Relaxed structures from a DFT study of Se on O's site in SnO2 (P42/mnm); neutral, Se relaxed off the site

They can include metastable forms, forms that only their symmetry keeps from distorting, and reference structures, such as a clean host or a free molecule. Many lattices were held, and may come from another functional.

A supercell with the defect (47 O, 1 Se and 24 Sn atoms), relaxed in r2SCAN:
72
Lattice="9.5296 0 0 0 9.5296 0 0 0 9.6208" pbc="T T T"
Sn 4.774 0.016 0
Se 1.791 0.95 0
O 6.284 1.421 0
O 8.076 3.299 0
O 3.309 3.418 -0.001
Sn 4.756 4.806 0
Sn 9.514 4.771 0
O 1.467 6.196 0
O 6.21 6.177 0
O 3.355 8.016 0
O 7.903 7.97 0
Sn 9.208 9.385 0
O 8.525 0.89 1.637
Sn 7.121 2.393 1.617
O 5.666 3.841 1.614
O 0.932 3.874 1.613
O 3.841 5.704 1.635
O 8.586 5.69 1.607
Sn 2.355 7.142 1.61
Sn 7.085 7.092 1.641
O 0.752 8.436 1.631
O 5.665 8.569 1.608
O 4.043 1.074 1.655
Sn 2.489 2.534 1.701
Sn 4.79 0.011 3.215
O 1.478 1.445 3.198
O 6.263 1.453 3.243
O 8.078 3.325 3.196
Sn 0 4.781 3.215
Sn 4.778 4.786 3.23
O 1.489 6.193 3.232
O 6.229 6.201 3.242
O 3.265 8.132 3.186
O 8.025 8.084 3.205
Sn -0.001 9.517 3.204
O 3.307 3.373 3.305
O 3.85 0.938 4.81
O 8.641 0.936 4.81
Sn 2.335 2.332 4.81
Sn 7.183 2.397 4.811
O 0.893 3.812 4.81
O 5.711 3.85 4.81
O 8.609 5.708 4.81
O 3.881 5.757 4.81
Sn 2.395 7.173 4.81
Sn 7.162 7.169 4.81
O 0.904 8.586 4.811
O 5.662 8.576 4.81
O 3.306 3.372 6.316
Sn 4.789 0.01 6.405
O 1.478 1.445 6.421
O 6.26 1.455 6.378
O 8.079 3.325 6.425
Sn 0 4.781 6.406
Sn 4.778 4.786 6.391
O 1.488 6.194 6.389
O 6.229 6.201 6.378
O 3.266 8.13 6.434
O 8.025 8.084 6.416
Sn 9.529 9.517 6.417
Sn 2.487 2.534 7.92
O 8.523 0.888 7.983
O 4.037 1.07 7.966
Sn 7.122 2.394 8.004
O 5.666 3.841 8.007
O 0.931 3.874 8.008
O 3.841 5.704 7.986
O 8.586 5.69 8.013
Sn 2.356 7.142 8.011
Sn 7.084 7.091 7.981
O 0.754 8.438 7.991
O 5.665 8.569 8.014

A supercell with the defect (127 O, 1 Se and 64 Sn atoms), relaxed in r2SCAN:
192
Lattice="-9.5296 -9.5296 0 9.5296 -9.5296 0 0 -9.5296 12.8278" pbc="T T T"
O -1.433 -15.782 0
O 3.311 -15.663 0
Sn -4.783 -14.273 0
Sn -0.001 -14.289 0
O -3.303 -12.847 0
O 1.462 -12.843 0
O 7.9 -11.097 0
O -6.176 -11.033 0
O -1.452 -10.991 0
O 3.306 -11.002 0
Sn 9.208 -9.686 0
Sn -4.749 -9.504 0
Sn -0.001 -9.531 0
Sn 4.754 -9.543 0
Se -7.754 -8.565 0
O -3.262 -8.083 0
O 1.459 -8.077 0
O 6.228 -8.095 0
O -1.475 -6.21 0
O 3.304 -6.216 0
Sn -4.757 -4.757 0
Sn -0.014 -4.77 0
O -3.332 -3.345 0
O 1.456 -3.328 0
O -1.025 -18.187 1.641
Sn -2.407 -16.668 1.609
O -3.848 -15.212 1.593
O 0.938 -15.186 1.621
O -5.7 -13.364 1.61
O -0.933 -13.374 1.603
O 3.845 -13.37 1.631
Sn -7.173 -11.917 1.605
Sn -2.385 -11.913 1.598
Sn 2.38 -11.918 1.61
O -8.772 -10.614 1.637
O -3.838 -10.467 1.6
O 0.924 -10.461 1.602
O 5.666 -10.48 1.612
O -0.914 -8.598 1.603
O 3.839 -8.605 1.599
Sn -2.383 -7.149 1.614
Sn 2.379 -7.146 1.597
O -3.853 -5.697 1.629
O 0.917 -5.692 1.601
O -0.943 -3.845 1.61
Sn 2.486 -16.536 1.724
Sn 7.085 -11.972 1.651
O -5.505 -8.474 1.667
Sn -0.001 -19.07 3.214
O -3.335 -17.587 3.213
O 1.475 -17.599 3.246
O -1.457 -15.756 3.202
Sn -4.769 -14.291 3.202
Sn -0.01 -14.286 3.218
Sn 4.781 -14.279 3.24
O -8.048 -12.868 3.222
O -3.306 -12.843 3.201
O 1.457 -12.839 3.217
O -1.46 -10.987 3.203
O 3.302 -10.985 3.212
O 8.029 -10.99 3.221
O -6.251 -10.948 3.189
Sn -4.734 -9.531 3.219
Sn -0.001 -9.532 3.204
Sn 4.757 -9.53 3.209
O -3.253 -8.092 3.237
O 1.461 -8.077 3.195
O -1.457 -6.208 3.211
O 3.307 -6.219 3.195
Sn 0.001 -4.763 3.21
O 3.317 -15.695 3.321
O 6.216 -12.852 3.257
O 0.913 -19.995 4.82
O -0.926 -18.139 4.814
O 3.853 -18.125 4.821
Sn -2.383 -16.68 4.807
O -3.839 -15.218 4.801
O 0.919 -15.224 4.82
O 5.698 -15.22 4.833
O -5.68 -13.354 4.803
O -0.926 -13.366 4.815
O 8.608 -13.363 4.815
O 3.852 -13.35 4.835
Sn -7.143 -11.904 4.806
Sn -2.385 -11.917 4.799
Sn 2.382 -11.909 4.817
Sn 7.154 -11.899 4.838
O -3.847 -10.469 4.818
O 0.92 -10.462 4.805
O 5.681 -10.457 4.815
O -0.911 -8.599 4.81
O 3.835 -8.603 4.807
Sn -2.367 -7.141 4.821
Sn 2.381 -7.146 4.788
O 0.918 -5.7 4.808
Sn 2.362 -16.7 4.865
O -1.461 -20.511 6.434
O 3.299 -20.503 6.409
Sn -0.004 -19.065 6.422
Sn 4.764 -19.053 6.418
O -3.299 -17.606 6.409
O 1.454 -17.617 6.45
O -6.229 -15.748 6.389
O -1.453 -15.749 6.403
O 3.3 -15.748 6.439
O 8.077 -15.749 6.424
Sn -9.525 -14.292 6.41
Sn -4.764 -14.294 6.4
Sn 0.005 -14.291 6.418
Sn 4.765 -14.294 6.428
O -8.067 -12.838 6.408
O -3.301 -12.84 6.403
O 1.463 -12.838 6.42
O 6.228 -12.84 6.425
O -1.461 -10.981 6.394
O 3.299 -10.974 6.419
Sn -0.004 -9.535 6.405
Sn 4.764 -9.524 6.41
O -3.299 -8.077 6.418
O 1.454 -8.087 6.378
O -0.926 -22.896 8.014
Sn -2.385 -21.447 8.029
Sn 2.382 -21.439 8.011
O -3.847 -19.999 8.01
O 0.92 -19.992 8.023
O -5.677 -18.124 8.007
O -0.911 -18.128 8.018
O 3.835 -18.132 8.021
Sn -7.167 -16.7 7.962
Sn -2.366 -16.67 8.006
Sn 2.381 -16.676 8.04
Sn 7.146 -16.68 8.02
O -8.611 -15.225 8.008
O -3.831 -15.22 7.994
O 0.917 -15.229 8.02
O 5.69 -15.218 8.027
O -0.922 -13.363 8.013
O 3.85 -13.354 8.025
O -5.678 -13.35 7.993
Sn -2.375 -11.899 7.99
Sn 2.387 -11.904 8.022
O -3.849 -10.457 8.013
O 0.913 -10.465 8.008
O -0.925 -8.609 8.014
O -6.213 -15.694 9.506
Sn -0.009 -23.816 9.611
O -3.305 -22.373 9.627
O 1.457 -22.369 9.611
O -1.46 -20.517 9.625
O 3.302 -20.515 9.616
Sn -4.733 -19.06 9.609
Sn -0.001 -19.061 9.624
Sn 4.757 -19.059 9.619
O -8.055 -17.599 9.582
O -3.252 -17.622 9.591
O 1.46 -17.607 9.633
O 6.194 -17.587 9.615
O 8.073 -15.756 9.626
O -1.458 -15.738 9.617
O 3.307 -15.748 9.633
Sn -4.748 -14.279 9.588
Sn 0.001 -14.293 9.618
Sn 4.761 -14.291 9.626
O -3.314 -12.852 9.571
O 1.481 -12.868 9.606
O -1.5 -10.989 9.607
O 3.278 -10.948 9.639
Sn -0.001 -9.54 9.614
Sn -7.043 -16.536 11.104
O 0.938 -24.716 11.207
O -0.932 -22.903 11.225
O 3.845 -22.899 11.197
Sn -2.385 -21.443 11.23
Sn 2.38 -21.448 11.218
O -3.838 -19.997 11.228
O 0.924 -19.991 11.226
O 5.666 -20.01 11.216
O 8.505 -18.187 11.187
O -0.914 -18.128 11.225
O 3.839 -18.134 11.229
O -5.503 -18.002 11.161
Sn -2.383 -16.679 11.214
Sn 2.379 -16.675 11.231
Sn 7.123 -16.668 11.219
O -3.853 -15.227 11.199
O 0.917 -15.221 11.227
O 5.682 -15.212 11.235
O -0.943 -13.375 11.218
O 3.83 -13.364 11.218
Sn -2.444 -11.972 11.177
Sn 2.357 -11.917 11.223
O 0.758 -10.613 11.19

A supercell with the defect (47 O, 1 Se and 24 Sn atoms), relaxed in HSE06:
72
Lattice="9.5124 0 0 0 9.5124 0 0 0 9.5805" pbc="T T T"
Sn 4.761 0.011 0
Se 1.786 0.943 0.001
O 6.265 1.421 0
O 8.061 3.286 0
O 3.305 3.401 0
Sn 4.745 4.791 0
Sn 9.493 4.759 0
O 1.458 6.186 0
O 6.194 6.164 0
O 7.895 7.946 0
O 3.341 7.998 0
Sn 9.189 9.363 0
O 8.506 0.88 1.629
O 4.024 1.054 1.648
Sn 7.107 2.385 1.61
O 5.656 3.832 1.608
O 0.928 3.865 1.606
O 3.83 5.686 1.627
O 8.566 5.671 1.601
Sn 2.349 7.125 1.603
Sn 7.069 7.073 1.634
O 0.757 8.427 1.626
O 5.655 8.551 1.6
Sn 2.478 2.524 1.693
Sn 4.779 0.004 3.202
O 1.469 1.443 3.189
O 6.246 1.449 3.228
O 8.062 3.31 3.184
Sn 4.766 4.772 3.215
Sn 9.509 4.766 3.202
O 1.479 6.182 3.217
O 6.212 6.189 3.228
O 3.262 8.103 3.175
O 8.011 8.058 3.192
Sn 9.509 9.495 3.191
O 3.301 3.355 3.286
O 3.839 0.927 4.79
O 8.618 0.924 4.79
Sn 2.33 2.323 4.79
Sn 7.165 2.386 4.791
O 0.894 3.806 4.791
O 5.697 3.84 4.79
O 3.866 5.734 4.79
O 8.589 5.689 4.79
Sn 2.387 7.153 4.79
Sn 7.147 7.151 4.791
O 0.903 8.57 4.791
O 5.654 8.561 4.791
O 3.3 3.355 6.295
Sn 4.778 0.004 6.379
O 1.469 1.443 6.391
O 6.244 1.451 6.354
O 8.063 3.31 6.397
Sn 4.766 4.772 6.366
Sn 9.509 4.767 6.379
O 1.478 6.182 6.364
O 6.212 6.189 6.353
O 3.263 8.102 6.406
O 8.011 8.058 6.39
Sn 9.509 9.495 6.39
O 4.02 1.051 7.933
Sn 2.476 2.524 7.888
Sn 7.069 7.073 7.947
O 8.505 0.879 7.951
Sn 7.107 2.385 7.971
O 5.656 3.833 7.973
O 0.927 3.865 7.975
O 3.83 5.686 7.954
O 8.566 5.671 7.98
Sn 2.349 7.125 7.978
O 0.759 8.428 7.955
O 5.656 8.551 7.982

A supercell with the defect (47 O, 1 Se and 24 Sn atoms), relaxed in PBEsol:
72
Lattice="9.5435 0 0 0 9.5435 0 0 0 9.6478" pbc="T T T"
Sn 4.791 0.006 0.001
Se 1.837 0.89 0.001
O 6.313 1.405 0
O 8.076 3.303 0.001
O 3.296 3.426 0
Sn 4.754 4.813 0
Sn 9.521 4.776 0
O 1.47 6.2 0
O 6.225 6.178 0.001
O 3.366 8.009 0
O 7.909 7.984 0
Sn 9.207 9.416 0
O 8.549 0.904 1.647
Sn 7.125 2.397 1.623
O 5.661 3.84 1.616
O 0.916 3.866 1.614
O 3.846 5.71 1.642
O 8.601 5.697 1.613
Sn 2.354 7.148 1.615
Sn 7.094 7.095 1.646
O 0.747 8.448 1.632
O 5.668 8.571 1.616
O 4.062 1.075 1.654
Sn 2.481 2.528 1.699
Sn 4.793 0.006 3.224
O 1.483 1.438 3.206
O 8.077 3.332 3.208
Sn 4.779 4.786 3.238
Sn 9.54 4.782 3.224
O 1.495 6.194 3.24
O 3.26 8.142 3.195
O 8.029 8.095 3.213
Sn 9.542 9.525 3.213
O 6.276 1.447 3.252
O 3.298 3.371 3.309
O 6.242 6.2 3.253
O 3.857 0.935 4.824
O 8.656 0.934 4.824
Sn 2.333 2.328 4.824
Sn 7.19 2.395 4.825
O 0.885 3.81 4.824
O 5.704 3.844 4.824
O 8.626 5.717 4.823
O 3.887 5.76 4.824
Sn 2.397 7.178 4.824
Sn 7.17 7.176 4.824
O 0.899 8.59 4.824
O 5.661 8.581 4.824
O 3.297 3.37 6.34
Sn 4.792 0.005 6.424
O 1.482 1.439 6.44
O 6.27 1.451 6.398
O 8.078 3.331 6.441
Sn 4.779 4.785 6.41
Sn 9.54 4.783 6.424
O 1.492 6.196 6.408
O 6.242 6.2 6.395
O 8.03 8.094 6.436
Sn 9.542 9.525 6.434
O 3.262 8.139 6.452
Sn 2.477 2.528 7.949
O 8.546 0.901 8
O 4.052 1.067 7.995
Sn 7.126 2.398 8.026
O 5.662 3.841 8.033
O 0.914 3.867 8.034
O 3.847 5.711 8.007
O 8.601 5.697 8.035
Sn 2.354 7.148 8.033
Sn 7.093 7.095 8.002
O 0.752 8.452 8.017
O 5.669 8.572 8.034
